* TiBr3 (space group R-3), sheet, 1 layer: PBE+D3(BJ) cleavage energy Ecl 0.26 J/m^2
* L12 MnPt3 (space group Pm-3m): PBEsol total magnetic moment per atom 1.05 μB per atom [expt.: saturation moment per atom 1.01 μB]
* α-quartz SiO2 (space group P3221), N substituting for O, 1 in 18: HSE06@PBE calculated largest gap near EF 3.753 eV, calculated occupied-unoccupied gap 2.895 eV, net magnetic moment of the simulation cell (spin only) 1 μ_B, max. atomic spin moment ms 0.285 μ_B [expt.: undoped SiO2 (quartz, P3121): band gap 9.0 eV (approximate)]
* rhombohedral Mo4Ta (space group R-3m), (0001) surface, 9.1 Å thick layer: PBE (remark: doubtful: it includes the strain energy of another functional's geometry) surface energy 2.92 J/m^2